First-principles data

We ran DFT-r2SCAN on ScAl3N4 (Cm) and found that its ρ is 3.33 g cm⁻³, its decomposition energy (negative if stable) is 157 meV atom⁻¹ and its energy of cohesion is 5.86 eV/atom.
When the (100) surface of ZrSn2N4 (Imma) is calculated with r2SCAN+rVV10 (remark: may be polar), the γ_surf is 1.95 J/m^2.
We ran DFT-r2SCAN on Mn2Co2PdSb2 (P-4m2) and found that its maximum local magnetic moment is 3.88 μ_B, its spontaneous magnetization is 1.10 T, its magnitude of the spin polarization at the Fermi level is 17 % and its energy change from FM to the most stable non-FM ordering is 12 meV per magnetic atom.
When the (211) surface of K7AsS2 (Ibam) is calculated with HSE06, as a correction to r2SCAN+rVV10 (remark: a learned potential puts a cut that couldn't be used 0.06 J/m² lower), the ionization energy (HSE06) is 2.22 eV and the E_vac − E_CBM (HSE06, most stable face) is 0.79 eV.
When black zinc diphosphide is calculated with DFT-HSE06, the theoretical bandgap energy is 1.44 eV. Experiment gives it a band gap of 1.6 eV (beta, monoclinic, exciton optical spectroscopy).
We ran DFT-HSE06 on Bi2O3 (bismuth trioxide) (Fd-3m) (NSP calculation) and found that its theoretical min. direct gap is 4.37 eV and its ρ is 8.31 g cm⁻³. Experiment gives Bi2O3 (α, P21/c) a density of 9.2 g/cm³ (directly measured density). Experiment gives Bi2O3 (β, tetragonal, P-421c) a band gap of 2.58 eV.
We ran DFT-r2SCAN on the (10-10) surface of GaHf3N2 (P63/mmc) and found that its γ_surf is 1.71 J/m^2.
We ran an estimate of Ce³⁺'s light (PBEsol ΔSCF and a learned potential's force constants, scaled to measurement) on SrCa2AlO4F (I4/mcm) and found that its estimated photon energy of 5d → 4f emission from trivalent cerium is 2.95 eV.
When InGa4Sb5 (I-4) is calculated with DFT-HSE06, the theoretical bandgap energy is 0.62 eV.
When CoTi2Ta3O12 (Cmmm) is calculated with DFT-r2SCAN, the ΔHf is -2.92 eV/atom.
We ran r2SCAN+U on Co8UO4(SO4)7 (Cmm2) and found that its magnetic moment per atom is 0.00 μB/atom.
When Cs16TlAg8Bi7Cl48 (Fm-3m) is calculated with HSEsol, the ΔHf is -1.45 eV/atom.
When Ti2SiSe2 (P-3m1) is calculated with DFT-r2SCAN, the ρ is 4.54 g cm⁻³, the decomposition energy (negative if stable) is 176 meV atom⁻¹, the energy of cohesion is 4.76 eV/atom and the electronic density of states at the Fermi level N(EF) is 0.30 per eV per atom.
We ran DFT-r2SCAN on SbSi2As9Te3Se3 (R3) and found that its ΔHf is -0.11 eV/atom.
We ran r2SCAN+rVV10 on BiTa3Nb15Sb10Te31 (P3m1) and found that its V/N is 24.0 Å3/atom.
When Na6Li16Au7 (Fm-3m) is calculated with DFT-r2SCAN, the compression modulus is 28 GPa.
We ran DFT-r2SCAN on HfTiNb2C4 (I-4m2) and found that its compression modulus is 283 GPa.
When Hf5Os6Ga2 (I4/mmm) is calculated with DFT-PBEsol, the compression modulus is 235 GPa.
When Mg6ZrO8 (Fm-3m) is calculated with DFT-HSE06, the theoretical bandgap energy is 6.21 eV.
We ran r2SCAN+U+rVV10 on the (001) surface of Cu13O7 (P-1) and found that its E_vac − E_VBM is 6.14 eV.
We ran DFT-r2SCAN on the (120) surface of GaAlN2 (Pna21) and found that its E_vac − E_VBM is 5.82 eV.
When Sr39LaCu15CdO64 (C2) is calculated with r2SCAN+U, the theoretical bandgap energy is 0.51 eV.
When the (11-20) surface of IrPd8Au3Sb12 (P-31m) is calculated with learned potential, on a structure that it relaxed and DFT didn't, the machine-learning force field (MLFF) adsorption energy ΔE_ads of H at a geometry relaxed only with the MLFF is -0.21 eV, the machine-learning force field (MLFF) adsorption energy ΔE_ads of S at a geometry relaxed only with the MLFF is -0.31 eV and the ΔE_H* − ΔE_S* (ML potential, geometry relaxed by the same potential and not by DFT) is 0.11 eV.
We ran DFT-r2SCAN on the (116) surface of Pt5Cu (I4/mmm) and found that its γ_surf is 1.68 J/m^2.
When a neutral Ag vacancy in Na4Ag2VCl8 (I4/mmm) is calculated with r2SCAN+rVV10, the vacancy-induced change in total magnetic moment is 0.22 μ_B.
We ran DFT-r2SCAN on La2PdGa (P21/m) and found that its ΔHf is -0.73 eV/atom.
When the (112) surface of In4Sb3Se (I-42m) is calculated with r2SCAN+rVV10, the γ_surf is 0.44 J/m^2.
When the (010) surface of NiCrO4 (Cmcm) is calculated with DFT-r2SCAN, the γ_surf is 0.77 J/m^2.
We ran DFT-r2SCAN on Sr6HfZr2Ge2SiO18 (P-3) and found that its magnetic moment per atom is 0.00 μB/atom.
When Ni2Pt (Immm) is calculated with DFT-r2SCAN, the modulus of elasticity in shear is 92 GPa and the Young modulus is 243 GPa.
We ran r2SCAN+U on pyrochlore bismuth pyrotitanate and found that its compression modulus is 190 GPa.
We ran r2SCAN+rVV10 on Cu2CdSiS4 (P21/m) and found that its surface energy for the energetically favored orientation and termination is 0.29 J/m^2.